## Mg₃PN₃ (space group P6₃/mmc), external pressure of 4.5 GPa
AM05 results
volume: 12.8 Å³/atom

## Hf₂ZrN₂ (space group R3m), external pressure of 10 GPa
HSE06 results
calculated band gap: 0.00 eV

## montroydite (HgO) (space group Pnma), +1.5% uniaxial strain along [100]
PET-OMat-S+D3(BJ) (machine-learned potential) results
remark: without LO-TO splitting
highest zone-center phonon: 561 cm-1

## PtTaNbTe6 (space group Cm)
rVV10 results
volume: 28.3 Å³/atom

## TiS (space group P-6m2), at 8 GPa
vdW-DF3-opt2 results
calculated band gap: 0.00 eV

## HfFeRhIn (space group F-43m)
SCAN results
volume: 15.6 Å³/atom

## V₃Fe (space group Pm-3n), using the V₃Rh cell parameters
PBEsol results
remark: doubtful
density of states within about 0.2 eV of the Fermi level: 0.848 states/eV per atom

## HfTaFe4 (space group P-3m1)
MACE-MPA-0 (machine-learned potential) results
formation energy: -0.26 eV/atom

## B₂O₃-I, -3% uniaxial deformation along [0001]
WC results
calculated band gap: 6.44 eV
measured: unstrained B2O3 (α, hexagonal, P3121): band gap 9.0 eV

## Pb₄Cd₂TeSSe₄ (space group C2)
evGW@r²SCAN results
calculated band gap: 0.86 eV

## Cd₂SSe, nanosheet
r2SCAN results
lowest optical phonon at the zone centre (negative if imaginary): 58.89 cm⁻¹

## Ba₂CoAl (space group R3m)
PET-OMat-S (machine-learned potential) results
remark: without LO-TO splitting
highest zone-center phonon: 263 cm-1

## TiCu2Ga (space group Fm-3m)
PBEsol results
calculated band gap: 0.00 eV

## AgCu₂MnSe₄ (space group Aem2)
MACE-MPA-0 (machine-learned potential) results
transverse speed of sound in a polycrystal: 1.490 km/s
elastic Debye temperature: 176.1 K

## Ni₂In₃ (space group P-3m1), +1.5% uniaxial deformation along [11-20]
PBEsol+DMFT results
calculated band gap: 0.00 eV

## Sn4Se3Te, sheet, +1.5% biaxial strain in its plane
LDA results
hole mass (harmonic mean over directions): 0.237 m_e

## HfCo2P2 (space group I4/mmm)
MACE-MPA-0 (machine-learned potential) results
bulk modulus: 209 GPa

## CeBiTe (space group P4/nmm), -4.5% biaxial strain parallel to (100), zero out-of-plane strain
PBEsol results
spin polarisation near the Fermi level: 83.09 %
largest spin moment on one atom: 0.607 μB
energy relative to the unstrained cell: 54.01 meV/atom
mean in-plane stress, positive in tension: -7.093 GPa

## KRbCd₂Ru₂Cl₁₂ (space group C2)
r2SCAN results
density: 3.115 g/cm³
mean distance to the nearest neighbour: 2.488 Å
lattice constant a: 15.48 Å
lattice constant b: 11.34 Å
lattice constant c: 6.546 Å
β of the conventional cell: 114.9 °

## MgMn₂C (space group R3m)
r2SCAN results
magnetic moment: 1.20 μB/atom

## FePd (space group Pmma)
PBEsol results
density of states within about 0.2 eV of the Fermi level: 0.902 states/eV per atom
mean Fermi velocity: 3.079 10⁵ m/s
spin polarisation near the Fermi level: -71.33 %
largest spin moment on one atom: 2.866 μB
magnetocrystalline anisotropy (positive for an easy axis): 0.043 meV/atom
magnetocrystalline anisotropy per volume (positive for an easy axis): 0.524 MJ/m³
measured: FePd (CuAuI type, P4/mmm): ordered moment 2.85 μB (for Fe); FePd (P4/mmm): magnetic anisotropy constant 1.8 MJ/m³

## MnCoSb₃ (space group Cmmm)
PET-OMat-S (machine-learned potential) results
remark: doubtful: it includes the strain energy of another functional's geometry
formation energy: -0.02 eV/atom

## Sr₂CuGe (space group R3m)
PBEsol results
remark: doubtful: differences from other cells or methods may come from unequal k-meshes, smearings or other settings
elastic constant C44: 4.02 GPa

## Rh₄InAl₃ (space group P4/mmm), -3% isotropic strain within the (001) plane
PET-OMAD-S (machine-learned potential) results
volume: 13.8 Å³/atom